Ca2MoO5 (calcium molybdenum oxide) (C2, no. 5), at 9 GPa by HSE06+BSE → binding energy of the lowest direct exciton 1.728 eV, energy of the lowest bright exciton 3.478 eV, refractive index at 589 nm with excitons 2.084
intermetallic YSc2Pt6Pd3 (C2/m, no. 12) by PET-OMat-S (machine-learned potential) → shear modulus (Hill average) 69.71 GPa, Young's modulus (Hill average) 183.6 GPa, highest zone-centre vibration of the computed cell 221.4 cm⁻¹, energy of mixing from YPt2Pd and ScPt2Pd in the P4/mmm structure 8.789 meV/atom, Poisson's ratio (Hill average) 0.317, longitudinal speed of sound in a polycrystal 4.316 km/s
Föppl-structure lithium peroxide by vdW-DF3-opt2 → calculated band gap 2.05 eV; vs observed: optical gap 3.0 eV (powder, 295 K, UV/Vis diffuse reflectance)
ScInN2 (scandium indium nitride) (P3m1, no. 156) by PET-OMat-S (machine-learned potential) → lowest optical phonon at the zone centre (negative if imaginary) 121.3 cm⁻¹, mean lattice thermal conductivity at 300 K 59.76 W/(m K), lattice thermal conductivity across the c axis at 300 K 67.36 W/(m K), lattice thermal conductivity along the c axis at 300 K 44.56 W/(m K), mean lattice thermal conductivity at 300 K with a single isotope of each element 60.04 W/(m K)
intermetallic HfNbMo (Imma, no. 74) by PBEsol → bulk modulus 182 GPa
Mg2Ca2Se3S (Amm2, no. 38) by HSE06 → formation energy -1.76 eV/atom
intermetallic NbIrAl2 (P4/mmm, no. 123) by HSE06 (remark: doubtful: it includes the strain energy of another functional's geometry) → formation energy -0.81 eV/atom
CuInCl4 (copper indium chloride) (I-4, no. 82) by DSH → calculated smallest direct gap 5.160 eV
PtGeTe (Pmn21, no. 31) by HISS+SOC → volume 21.0 Å³/atom
chalcopyrite magnesium silicon nitride, uniaxial strain ε = +1.5% along [110] by PBEsol → volume 10.6 Å³/atom
CoCs2Cl4F2 (I4/mmm, no. 139) by PET-OMat-S (machine-learned potential) → volume 28.5 Å³/atom
GeGa2O4 (Ama2, no. 40), -1% (010) biaxial strain by HSE06 → calculated smallest direct gap 4.731 eV
InGaAl2N4 (indium gallium aluminum nitride) (P-42m, no. 111) by TASK → calculated smallest direct gap 3.051 eV
intermetallic TiHfZr2 (P4/mmm, no. 123) by PET-OMat-S (machine-learned potential) → formation energy 0.08 eV/atom
intermetallic ScRhPtAu (Pmmm, no. 47) by r²SCAN → phonon-limited resistivity at 300 K 21.3 μΩ cm
Sc3InY2N6 (scandium indium yttrium nitride) (P3m1, no. 156) by PBEsol (remark: doubtful) → mean electronic relative permittivity 11.09, mean lattice thermal conductivity at 300 K 8.837 W/(m K), lattice thermal conductivity across the c axis at 300 K 10.06 W/(m K), lattice thermal conductivity along the c axis at 300 K 6.383 W/(m K), mean lattice thermal conductivity at 300 K with a single isotope of each element 8.841 W/(m K), long-wavelength refractive index (mean over directions) 3.330